1. MgZn2O3 (space group I4/mmm, no. 139): r2SCAN meta-GGA average volume per atom 9.6 Å3/atom
2. defect chalcopyrite HgGa2Se4: r2SCAN+rVV10 energy released on O2 uptake 4.72 eV per molecule, relative mass taken up as O2 in the first step 7.3 %
3. AuAs3 (space group I-42d, no. 122): r2SCAN+rVV10 average volume per atom 24.0 Å3/atom
4. TiSiTe3 (space group P-1, no. 2): r2SCAN meta-GGA E_form -0.51 eV atom⁻¹
5. Mg2CdBi2 (space group P-3m1, no. 164): r2SCAN+rVV10 ρ 6.78 g/cm³, energy relative to the most stable decomposition products 69 meV/atom, cohesive energy Ec 2.15 eV atom⁻¹, DOS at the Fermi level 0.17 per eV per atom
6. Rh2S3 (space group R-3, no. 148): r2SCAN meta-GGA E_form -0.56 eV atom⁻¹ [experiment: Rh2S3 (Pbcn): formation enthalpy = -260 kJ/mol (298 K, thermochemical tables)]
7. Cu2InGaSe4 (space group I-4): r2SCAN meta-GGA E_form -0.56 eV atom⁻¹
8. FeScGeSe5 (space group P2_1/m, no. 11): r2SCAN+rVV10 E_form -0.79 eV atom⁻¹
9. Sc6MnNi (space group P21/m): r2SCAN meta-GGA ρ 3.75 g/cm³, energy relative to the most stable decomposition products 57 meV/atom, cohesive energy Ec 4.10 eV atom⁻¹, DOS at the Fermi level 1.01 per eV per atom
10. Pd2HfO5 (space group Pm, no. 6): r2SCAN meta-GGA average volume per atom 11.8 Å3/atom
11. SrAl3Ge2 (space group P-6m2, no. 187): r2SCAN meta-GGA ρ 3.75 g/cm³, energy relative to the most stable decomposition products 194 meV/atom, cohesive energy Ec 3.60 eV atom⁻¹, DOS at the Fermi level 0.28 per eV per atom
12. LuFe2CrO6 (space group R3): r2SCAN meta-GGA calculated min. direct gap 1.44 eV
13. cubic perovskite CsGeI3 (100) surface: r2SCAN meta-GGA (remark: perhaps lowered by a distortion) surface energy γ 0.10 J m⁻²
14. NaGaCr2O4 (space group P3m1, no. 156): r2SCAN+U E_form -2.06 eV atom⁻¹
15. Ni3CrTh8Si2O14 (space group Amm2, no. 38): r2SCAN meta-GGA (remark: the magnetic order is undecided) largest atomic magnetic moment 2.74 μ_B, net magnetization 0.11 T, spin polarization ratio at the Fermi energy (absolute value) 6 %, E(lowest non-FM order) − E(FM) 0.0 meV per magnetic atom
16. V3Tc3MnRu (space group R-3m, no. 166): r2SCAN+rVV10 average volume per atom 13.4 Å3/atom
17. Fe5Rh8Si3 (space group Pm-3m): r2SCAN meta-GGA average volume per atom 13.0 Å3/atom
18. ScMg3TiSb4 (space group P3m1, no. 156): r2SCAN+rVV10 average volume per atom 24.6 Å3/atom
19. Ta3Ir3Bi2 (space group P4/nmm, no. 129): r2SCAN+rVV10 average volume per atom 19.6 Å3/atom
20. ZrRu2O7 (space group Pnna, no. 52): r2SCAN+rVV10 ρ 6.00 g/cm³, energy relative to the most stable decomposition products 78 meV/atom, cohesive energy Ec 5.75 eV atom⁻¹
21. Ti3Mn3GeSi2 (space group P-6, no. 174): r2SCAN meta-GGA E_form -0.65 eV atom⁻¹
22. CuMgNiCoSe4 (space group P-6m2, no. 187): r2SCAN+rVV10 magnetic moment per atom 0.00 μB per atom
23. CrO (space group P4_2/mmc, no. 131): r2SCAN+U calculated min. direct gap 1.74 eV
24. AlGeBi (space group R-3m, no. 166): r2SCAN+rVV10 average volume per atom 27.4 Å3/atom